DFT results

According to revTPSS, hexagonal V2ZnN (P6_3/mmc, no. 194) has a theoretical band gap of 0.00 eV. At the r2SCAN+rVV10 level, monoclinic Pb3SSe2 (C2/m, no. 12) shows a theoretical band gap of 0.62 eV. At the PBEsol0 level, cubic ordered Al0.25In0.75N (P-43m, no. 215) shows a theoretical band gap of 2.16 eV. At the DFT-HSE06 level, Mg2STe (P3m1) (+2.25% biaxial strain in the (0001) plane, other dimensions held) shows a theoretical band gap of 2.36 eV. According to B1WC, Cd6TeSe5 (P31m) has a theoretical band gap of 1.42 eV. According to DFT-PBEsol, rhombohedral ordered In0.4Ga0.2Al0.4N (R3m, no. 160) has a theoretical band gap of 0.80 eV. At the M08-HX level, monoclinic RbC2N2Br (C2/m, no. 12) (at the lattice parameters of KC2N2Br) shows a theoretical band gap of 8.40 eV. According to HSEsol, hexagonal Sc2O (P6_3mc, no. 186) (at the lattice parameters of Sc2N) has a theoretical band gap of 0.00 eV. At the DFT-HSE06 level, Lu2ScInO (P4/mmm) shows a theoretical band gap of 0.00 eV. According to r2SCAN+rVV10, rhombohedral BaSrCuGa (R3m, no. 160) has a theoretical band gap of 0.00 eV. At the DD-r2SCANH level, YClBr2 (C2/m) (+2.25% biaxial strain in the (001) plane, other dimensions held) shows a theoretical band gap of 7.22 eV. At the DFT-HSE06 level, tetragonal WMo8 (I4/mmm, no. 139) ((100) biaxial strain, ε = +1.2%) shows a theoretical band gap of 0.00 eV. According to HISS, CsKPdO2 (C2/m) has a theoretical band gap of 4.14 eV. According to DSH, tetragonal B2NP (I-42d, no. 122) has a theoretical band gap of 3.47 eV. According to DFT-HSE06, orthorhombic BaMg2O3 (Immm, no. 71) ((100) biaxial strain, ε = +1.6%) has a theoretical band gap of 4.70 eV. At the DFT-HSE06 level, CsSr2O6I (R3) shows a theoretical band gap of 4.23 eV. According to DFT-PBEsol, Sr3In (P4/mmm) has a theoretical band gap of 0.00 eV. According to DFT-r2SCAN, tetragonal In3Ga2Al2P7 (I-4m2, no. 119) (at the lattice parameters of In3Ga2Al2As7) has a theoretical band gap of 1.12 eV. At the HSEsol level, ZrIn3 (I4/mmm) (+2.4% biaxial strain in the (001) plane, other dimensions held) shows a theoretical band gap of 0.00 eV. At the rVV10 level, WC-type MoP (+0.8% uniaxial deformation along [1-100]) shows a theoretical band gap of 0.00 eV. When unstrained MoP (P-6m2) is measured, the band gap is 0 eV (a metal, no gap). At the DFT-PBEsol level, rhombohedral Au2SiSb (R-3m, no. 166) shows a theoretical band gap of 0.00 eV. According to DFT-HSE06, monoclinic ordered Na0.25Li0.75HSe (C2, no. 5) has a theoretical band gap of 3.88 eV. At the DSH level, rhombohedral LiIrSe2 (R-3m, no. 166) (at the lattice parameters of LiIrS2) shows a theoretical band gap of 1.52 eV. According to HSE06+D3(BJ), trigonal Sn4TiS4Se6 (P3m1, no. 156) (+2.25% biaxial (0001) strain at constant perpendicular cell length) has a theoretical band gap of 0.94 eV. At the HSE06+D3(BJ) level, trigonal Hf3PtSe8 (P-3m1, no. 164) shows a theoretical band gap of 0.35 eV. At the DD-RSH-CAM level, KNbO3 (P4mm) (-3% uniaxial strain along [001]) shows a theoretical band gap of 3.85 eV. According to DFT-HSE06, rhombohedral ordered Ga0.4Al0.6Sb (R3m, no. 160) has a theoretical band gap of 1.27 eV. At the PBEsol+SOC level, tetragonal YScCu2O2Te2 (P4mm, no. 99) shows a theoretical band gap of 0.35 eV. According to DFT-PBEsol, δ-TaNO ((001) biaxial strain, ε = -0.75%) has a theoretical band gap of 1.55 eV. Experimentally, unstrained TaNO (P21/c) has a band gap of 2.4 eV (powder, metal-loaded photocatalyst). According to DFT-HSE06, monoclinic ordered NaAlS1.5Se0.5 (C2, no. 5) has a theoretical band gap of 4.43 eV. At the DFT-PBEsol level, CaOBr (C2/m) shows a theoretical band gap of 3.31 eV. According to HISS+SOC, Sb6S3Se2Te4 (Cm) (at 1.5 GPa) has a theoretical band gap of 0.16 eV.